DFT results

| crystal | symmetry | system | theory | remark | result | measured |
|---|---|---|---|---|---|---|
| YGaAl2N4 | Pm | - | DD-r2SCANH | - | computed largest eigenvalue gap in the neighborhood of the Fermi level 3.956 eV; computed energy gap between occupied and unoccupied states 3.956 eV | - |
| CdAs₂ (cadmium diarsenide) | Pna2₁, orthorhombic | neutral Cd vacancy, cadmium-rich, 24 atoms/cell | PBEsol+D3(BJ) | doubtful: it includes the strain energy of another functional's geometry | energy of formation 2.42 eV | - |
| LaIrCoP₂ | I4̄m2, tetragonal | - | LDA | - | D(E) averaged from about 0.4 eV below to about 0.4 eV above EF 0.690 states/eV per atom | - |
| GaSe (gallium(II) selenide) | P6̄m2, hexagonal | Rh-for-Ga substitution (site 1 of 2), 1 out of 16 | HSE06+D3(BJ) | doubtful: it includes the strain energy of another functional's geometry | ΔE_sub 2.36 eV | - |
| Rb2Na3Br5 | C2/m | neutral Rb vacancy, 30-atom cell | r2SCAN | - | average outward relaxation of the first-neighbor shell around the defect 0.095 Å; maximum displacement of a host atom from its unrelaxed position 0.129 Å | - |
| Ni5Ga6 | Immm | (001) surface, 17.8 Å film | vdW-DF-C09 | - | computed bandgap 0.00 eV | - |
| MgIn₂S₂Te₂ | C2, monoclinic | - | r2SCAN | - | average volume per atom 30.9 Å^3/atom | - |
| ordered CdSe₀.₇₅Te₀.₂₅ | R3m, rhombohedral | (112̄0)-oriented surface, 8.7 Å thin film | HISS | - | computed bandgap 2.44 eV | - |
| LaZrTaN₃ | P2₁/m, monoclinic | P-for-N substitution (4-fold site), 1 out of 12 | r2SCAN | - | D(E) averaged from about 0.4 eV below to about 0.4 eV above EF 0.302 states/eV per atom | - |
| HfTaS₃Se | Pm, monoclinic | nanosheet, 3-layer slab | r2SCAN+D3(BJ) | - | D(E) averaged from about 0.2 eV below to about 0.2 eV above EF 0.373 states/eV per atom | - |
| Sr-åkermanite (Sr2MgSi2O7) | P-421m | - | rigid-ion Morse (force field) | - | average volume per atom 14.5 Å^3/atom | volume 13.81 Å³/atom (293 K, diffraction) |
| hexagonal vanadium diboride | - | (101̄1)-oriented surface, 7.8 Å thin film | mBEEF | - | work function φ 4.65 eV | VB2 (P6/mmm): work function 3.88 eV |
| LaY₂Pd₉ | P4/mmm, tetragonal | neutral N interstitial defect, 24-atom host supercell, chemical potentials taken from the elemental phases | r2SCAN | - | energy of formation 1.64 eV | - |
| Ba₂MgF₆ | I4/mmm, tetragonal | - | HSE12s+SOC | - | computed minimum direct band gap 9.549 eV | - |
| AgZn₂Ga | P4/mmm, tetragonal | - | LDA | - | D(E) averaged from about 0.2 eV below to about 0.2 eV above EF 0.278 states/eV per atom | - |
| RhNi₄ | I4/mmm, tetragonal | (110)-oriented surface, 3.6 Å thin film | HSE12s | doubtful: the run may have ended in a false, metastable or unconverged electronic or spin state | magnetization M 1.22 μB/atom | - |
| Fe₅Pt₂Ni | Pbam, orthorhombic | neutral Fe vacancy (site 3 of 3), 32-atom host supercell, chemical potentials taken from the elemental phases | BEEF-vdW | doubtful: it includes the strain energy of another functional's geometry | energy of formation 1.59 eV | - |
| Ta₄NbW₁₁Ge₄Si₂₈ | I4mm, tetragonal | - | AM05 | - | D(E) averaged from about 0.4 eV below to about 0.4 eV above EF 0.235 states/eV per atom | - |
| MnP-type nickel monosilicide | - | (001)-oriented surface, 5.5 Å thin film | LDA | - | work function φ 4.37 eV | NiSi (Pnma): work function 4.84 eV (approximate value) |
| InAl₄P₂As₃ | Cm, monoclinic | (010)-oriented surface, 6.0 Å thin film | PBEsol | - | electron affinity 5.06 eV | - |
| Ba₃Sr₃Sn₂O₂ | R3̄m, rhombohedral | - | LAK | - | average volume per atom 31.0 Å^3/atom | - |
| CaAuGa | C2/m, monoclinic | - | r2SCAN+SOC | - | D(E) averaged from about 0.2 eV below to about 0.2 eV above EF 0.438 states/eV per atom | - |
| A15 Nb₃Pt | Pm3̄n, cubic | Mg-for-Pt substitution, 1 out of 8 | PBEsol | - | D(E) averaged from about 0.4 eV below to about 0.4 eV above EF 1.021 states/eV per atom | - |
| Pt12Ni3Cu | P4/mmm | - | AM05 | doubtful: it includes the strain energy of another functional's geometry | E_form -0.07 eV atom⁻¹ | - |
| BeSnPAs | Cc, monoclinic | B-for-Be substitution, 1 out of 8 | LDA | - | computed largest eigenvalue gap in the neighborhood of the Fermi level 0.370 eV; computed energy gap between occupied and unoccupied states 0.000 eV | - |
| Gd₂Ti₂O₇ (gadolinium titanate) | Fd3̄m, cubic | Hf-for-Ti substitution, 1 out of 8 | HSE06 | - | M_tot per cell 56 μ_B; largest local spin magnetic moment μ_spin 6.914 μ_B | - |
| PtPd₅GeSi₂ | Amm2, orthorhombic | - | r2SCAN+SOC | doubtful: it includes the strain energy of another functional's geometry | E_form -0.61 eV atom⁻¹ | - |
| Ta₈Pd | I4/mmm, tetragonal | (100)-oriented surface, 4.8 Å thin film | LDA | - | work function φ 3.42 eV | - |
| InBi | P4/nmm | Te substituting for Bi, 1 in 16 | OFR2 | - | D(E) averaged from about 0.4 eV below to about 0.4 eV above EF 0.335 states/eV per atom | - |
| LaPtAs | P6̄m2, hexagonal | (112̄0)-oriented surface, 6.5 Å thin film | PET-OMat-S (machine-learned potential) | - | E_surf 1.07 J/m^2 | - |
| In₂S₃ (indium sulphide) | Imm2, orthorhombic | - | PET-MAD-S 1.6+D3(BJ) (machine-learned potential) | - | E_form -0.79 eV atom⁻¹ | In2S3 (I41/amd): formation enthalpy -355.8 kJ/mol (298 K) |
| spinel manganese(IV) oxide | - | (001)-oriented surface, 4.0 Å thin film | PBEsol+SOC | not the ground state; doubtful: it includes the strain energy of another functional's geometry | E_surf 1.07 J/m^2 | - |